Computed values

As measured, In3Y (Pm-3m) has a volume of 24.33 Å³/atom (diffraction). With DFT-PBE, we obtain for AuCu3-type In3Y a cell volume per atom of 25.3 Å³/atom. When unstrained ZnAu (Pm-3m) is measured, the volume is 15.58 Å³/atom (diffraction). Calculations on B2 ZnAu (+2% (001) biaxial strain) with AM05 yield a cell volume per atom of 15.4 Å³/atom. With MACE-MPA-0 (machine-learned potential), we obtain for TaTiSr2O6 (P4/mmm, No. 123) a cell volume per atom of 12.9 Å³/atom. With DFT-PBEsol, we obtain for CoNiSi2 (P4/mmm) a cell volume per atom of 10.7 Å³/atom. With MEAM (force field), we obtain for Si3C (P3m1, No. 156) (remark: doubtful: it relaxed to a cell whose proportions differ from the given one's by over 8%) a cell volume per atom of 15.1 Å³/atom. With PET-OMat-S (machine-learned potential), we obtain for InYN2 (Cm, No. 8) a cell volume per atom of 13.9 Å³/atom. As measured, NaNbO3 (Pbcm) has a volume of 11.89 Å³/atom (diffraction). With SevenNet-0 (machine-learned potential), we obtain for NaNbO3 (sodium niobate) (R3m, No. 160) a cell volume per atom of 13.1 Å³/atom. As measured, MoSi2 (I4/mmm) has a volume of 13.42 Å³/atom (diffraction). With DFT-PBE, we obtain for β-MoSi2 (P6222) a cell volume per atom of 13.5 Å³/atom. Calculations on CdHg4Te5 (Imm2, No. 44) with MACE-MPA-0+D3(BJ) (machine-learned potential) yield a cell volume per atom of 35.3 Å³/atom. Calculations on VHfN2 (P-6m2, No. 187) (+2.4% (0001) biaxial strain) with DFT (LDA) yield a cell volume per atom of 10.0 Å³/atom. With PBE+D3(BJ), we obtain for Hf3Te4 (R-3m, No. 166) (+0.75% (0001) biaxial strain) a cell volume per atom of 27.2 Å³/atom. In the lab, NiAl (Pm-3m) at ambient pressure shows a volume of 11.96 Å³/atom (diffraction). With SCAN, we obtain for CsCl-type nickel monoaluminide (pressure: 10 GPa) a cell volume per atom of 11.0 Å³/atom. With DFT-PBEsol, we obtain for TiSnBa2O6 (P4/mmm, No. 123) a cell volume per atom of 13.3 Å³/atom. In the lab, SiC (R3m) shows a volume of 10.33 Å³/atom (diffraction). Calculations on SiC (Pmma) with DFT-PBE yield a cell volume per atom of 10.9 Å³/atom. In experiments on AlN (P63mc), the volume is 10.43 Å³/atom (diffraction). Calculations on AlN (F-43m) with optB86b-vdW yield a cell volume per atom of 10.6 Å³/atom. With RPBE, we obtain for Sn3Si (P-4m2, No. 115) a cell volume per atom of 32.9 Å³/atom. With DFT-PBE, we obtain for Al12Ta (Im-3, No. 204) a cell volume per atom of 17.3 Å³/atom. With DFT-PBE, we obtain for ZnMgO2 (Cm, No. 8) a cell volume per atom of 12.3 Å³/atom. Experiment gives unstrained PbTiO3 (P4mm) a volume of 12.66 Å³/atom (90 K, diffraction). With PET-OMat-S (machine-learned potential), we obtain for tetragonal lead titanate (+1% (001) biaxial strain) (remark: doubtful: it relaxed to a cell whose proportions differ from the given one's by over 8%) a cell volume per atom of 14.0 Å³/atom. Calculations on CdSiAs2 (cadmium silicon arsenide) (P3m1, No. 156) (pressure: 2 GPa) with CHGNet 0.3.0 (machine-learned potential) yield a cell volume per atom of 24.1 Å³/atom. Calculations on ZnIr5Mn2P2 (Pbam, No. 55) with DFT-PBE yield a cell volume per atom of 14.5 Å³/atom. With MACE-MPA-0 (machine-learned potential), we obtain for Ag3Zn3Ga2 (Amm2) a cell volume per atom of 16.6 Å³/atom. Calculations on ZrPd5 (F-43m) with PET-OMat-S (machine-learned potential) yield a cell volume per atom of 16.6 Å³/atom. Calculations on Be2MgAs2 (P-3m1, No. 164) with PET-MAD-S 1.6 (machine-learned potential) yield a cell volume per atom of 15.9 Å³/atom. Measurements on NiSb (P63/mmc) find a volume of 17.28 Å³/atom (diffraction). Calculations on breithauptite (NiSb) (P63/mmc) with MACE-MPA-0 (machine-learned potential) yield a cell volume per atom of 17.7 Å³/atom. Calculations on AgAsNF (R3m, No. 160) with SevenNet-0+D3(BJ) (machine-learned potential) yield a cell volume per atom of 13.1 Å³/atom. With PBE+D3(BJ), we obtain for Si3As4 (I-43d, No. 220) a cell volume per atom of 20.4 Å³/atom. Experiment gives KTaO3 (Pm-3m) a volume of 12.69 Å³/atom (298 K, diffraction). With PET-OMAD-S+D3(BJ) (machine-learned potential), we obtain for perovskite potassium tantalate a cell volume per atom of 12.5 Å³/atom. Calculations on Ru3NbO8 (Cmmm, No. 65) (pressure: 2 GPa) with DFT-PBEsol yield a cell volume per atom of 10.6 Å³/atom. Calculations on Sc3GaO6 (R3) (at 20 GPa) with DFT-PBEsol yield a cell volume per atom of 10.6 Å³/atom. Calculations on Ga5In2P2Sb5 (Cm, No. 8) with PET-OMAD-S (machine-learned potential) yield a cell volume per atom of 27.3 Å³/atom. With DFT-PBEsol, we obtain for TiSn3S8 (R-3m) (+0.75% biaxial strain in the (0001) plane) a cell volume per atom of 22.5 Å³/atom.